{"compound": "ordered Mg0.25Zn0.75O", "space_group": "P-43m", "method": "DFT (LDA)", "volume [Å³ per atom]": 11.4}
{"compound": "perovskite HfCaO3", "method": "SevenNet-l3i5+D3(BJ) (machine-learned potential)", "volume [Å³ per atom]": 12.7}
{"compound": "CrTiC2", "space_group": "R-3m", "method": "PET-OMat-S (machine-learned potential)", "volume [Å³ per atom]": 9.3}
{"compound": "AgMg2Li", "space_group": "Fm-3m", "method": "revTPSS", "volume [Å³ per atom]": 18.1}
{"compound": "ordered Ta0.5Nb0.5S4", "space_group": "P422", "method": "DFT-PBEsol", "volume [Å³ per atom]": 18.2}
{"compound": "CuSn2CdO4", "space_group": "P4mm", "method": "DFT (LDA)", "volume [Å³ per atom]": 14.1}
{"compound": "zincblende GaSb", "space_group": "F-43m", "method": "PET-MAD-S 1.6 (machine-learned potential)", "volume [Å³ per atom]": 28.9}
{"compound": "GaAlS3", "space_group": "R3c", "method": "DFT (LDA)", "volume [Å³ per atom]": 17.2}
{"compound": "TiTa2", "space_group": "P-3m1", "method": "EAM (force field)", "volume [Å³ per atom]": 17.9}
{"compound": "Ga2In2P3As", "space_group": "Pmm2", "method": "DFT-PBE", "volume [Å³ per atom]": 24.3}
{"compound": "Ga2In2Se3Te", "space_group": "Pm", "method": "PBE+D3(BJ)", "volume [Å³ per atom]": 28.1}
{"compound": "tetragonal WPbO4", "method": "PET-OMat-S (machine-learned potential)", "volume [Å³ per atom]": 15.8, "expt.": "volume = 14.99 Å³/atom (290 K, diffraction)"}
{"compound": "beta-Co", "method": "DFT-PBEsol", "volume [Å³ per atom]": 10.4, "expt.": "volume = 11.17 Å³/atom (diffraction)"}
{"compound": "ordered In0.4Al0.6As", "space_group": "Imm2", "method": "vdW-DF2", "volume [Å³ per atom]": 27.8}
{"compound": "B12P6As3Bi2Sb", "space_group": "Pm", "method": "GFN1-xTB (tight binding)", "volume [Å³ per atom]": 13.7}
{"compound": "GaAl2N3", "space_group": "Cm", "method": "PET-MAD-S 1.6 (machine-learned potential)", "volume [Å³ per atom]": 10.7}
{"compound": "GaAlPAs", "space_group": "Pmc21", "method": "MACE-MPA-0 (machine-learned potential)", "volume [Å³ per atom]": 22.3}
{"compound": "ordered In0.5Ga0.5S", "space_group": "R3m", "method": "PET-MAD-S 1.6+D3(BJ) (machine-learned potential)", "volume [Å³ per atom]": 23.7}
{"compound": "MoSSe", "space_group": "Cm", "method": "MACE-MPA-0+D3(BJ) (machine-learned potential)", "volume [Å³ per atom]": 18.9}
{"compound": "Al6As2PSb3", "space_group": "P31m", "method": "DFT-r2SCAN", "volume [Å³ per atom]": 25.6}
{"compound": "W2Mo2TeS3Se4", "space_group": "Pm", "method": "PET-OMAD-S+D3(BJ) (machine-learned potential)", "volume [Å³ per atom]": 18.4}
{"compound": "GeC2Si3N8", "space_group": "Pm", "method": "DFT (LDA)", "volume [Å³ per atom]": 9.0}
{"compound": "HfTiCl8", "space_group": "P-1", "method": "PBE+D3(BJ)", "volume [Å³ per atom]": 26.1}
{"compound": "CaAsP2", "space_group": "C2/m", "method": "PET-OMAD-S (machine-learned potential)", "volume [Å³ per atom]": 20.3}